First-principles data

[TM] (010)-oriented orthorhombic HgBeS2 surface (space group Pmn21, No. 31), 15.3 Å thick film: theoretical band-gap energy = 1.38 eV
[OFR2] (001)-oriented tetragonal Fe4HfGe6 surface (space group I-42m, No. 121), 8.6 Å thick film: electron work function = 4.96 eV
[hybrid DFT (HSE06)] (001)-oriented orthorhombic CuPd2Pt surface (space group Cmcm, No. 63), 3.8 Å thick film: electron work function = 5.03 eV
[r2SCAN+rVV10] trigonal Zn2PbSrO2S2 (space group P3m1, No. 156), nanosheet, layer number N = 1: theoretical minimum direct band gap = 1.358 eV
[DFT-PBEsol] monoclinic Au3Sb2 (space group P21/c, No. 14), neutral Sb(Au) defect (4-fold site), 30-site supercell: average DOS within approximately ±0.4 eV of the Fermi level = 0.369 states/eV per atom
[GAM] W2V2S5Se3 (space group P3m1), Ta substituting for W (site 2 of 2), 1 in 6: average DOS within approximately ±0.4 eV of the Fermi level = 0.297 states/eV per atom, degree of spin polarisation around EF = -6.70 %, total magnetization of the cell = 5.962 μ_B, largest atomic spin magnetic moment = 1.244 μ_B
[DFT (r2SCAN)] MgSc2Si2 (space group P4/mbm), Y substituting for Sc, 1 in 12: substitutional energy = -0.02 eV
[DFT (r2SCAN)] monoclinic ordered In0.5Al0.5N (space group Cm, No. 8), B(Al) defect (site 2 of 3), substitution level 1/8: substitutional energy = 1.82 eV
[r2SCAN+rVV10] trigonal InYSe3 (space group P3m1, No. 156), Sb(Se) defect (next to 1 In), substitution level 1/27: substitutional energy = 2.91 eV
[HISS] monoclinic Pd4Co (space group C2/m, No. 12): degree of spin polarisation around EF = -56.55 %, largest atomic spin magnetic moment = 2.450 μ_B
[r2SCAN+rVV10] gamma-MoC (space group P-6m2), Li substituting for Mo, 1 in 18: average DOS within approximately ±0.4 eV of the Fermi level = 0.278 states/eV per atom
[BEEF-vdW] (10-11)-oriented rhombohedral InZn2Ba4 surface (space group R-3m, No. 166), 14.6 Å thick film: average DOS within approximately ±0.2 eV of the Fermi level = 1.018 states/eV per atom
[EAM (force field)] monoclinic MoW4Ta2 (space group Cm, No. 8): atomic volume = 16.4 Å³/atom
[DFT (r2SCAN)] tetragonal NbTa2TiC4 (space group I-4m2, No. 119): average DOS within approximately ±0.2 eV of the Fermi level = 0.310 states/eV per atom
[DFT-PBEsol] GaSe (space group P-6m2): theoretical max. energy gap near EF = 0.892 eV, theoretical E_gap (HOMO-LUMO) = 0.892 eV [experimental value: band gap = 2.0 eV (300 K)]
[LAK] orthorhombic CGeSi3 (space group Imm2, No. 44): theoretical band-gap energy = 0.00 eV
[hybrid DFT (HSE06)] tetragonal Co3Fe2 (space group I4/mmm, No. 139), neutral Co(Fe) defect, 25-site supercell: average DOS within approximately ±0.4 eV of the Fermi level = 0.239 states/eV per atom, degree of spin polarisation around EF = -19.30 %, total magnetization of the cell = 58.13 μ_B, largest atomic spin magnetic moment = 3.232 μ_B
[DFT (LDA)] Rb2CaZnF6 (space group Fm-3m), S substituting for F, 1 in 24: total magnetization of the cell = 1 μ_B, largest atomic spin magnetic moment = 0.770 μ_B
[rev-vdW-DF2] monoclinic IrPS3Se (space group C2/m, No. 12), nanosheet, layer number N = 1: ionisation energy = 5.77 eV
[DFT (r2SCAN)] (001)-oriented tetragonal Sn6InRh4 surface (space group I-42m, No. 121), 14.5 Å thick film: electron work function = 4.68 eV
[HSE06+D3(BJ)] monoclinic V2PtSe6 (space group C2/m, No. 12), neutral Vac(Se) defect (next to 3 V), 27-atom cell, μi = μi(pure element) (remark: doubtful: it includes the strain energy of another functional's geometry): formation energy = 1.03 eV
[hybrid DFT (HSE06)] trigonal V8Nb3Zr (space group P3m1, No. 156), Hf(V) defect (site 2 of 4), substitution level 1/24: substitutional energy = 1.23 eV
[SCAN+rVV10] Ag2InBSe4 (space group I-4): orientationally averaged effective hole mass (harmonic average) = 0.654 m0
[DFT-PBEsol] trigonal Al2AgCo (space group P-3m1, No. 164), Hg(Al) defect, substitution level 1/18: average DOS within approximately ±0.4 eV of the Fermi level = 0.505 states/eV per atom, degree of spin polarisation around EF = -13.97 %, total magnetization of the cell = 5.195 μ_B, largest atomic spin magnetic moment = 0.668 μ_B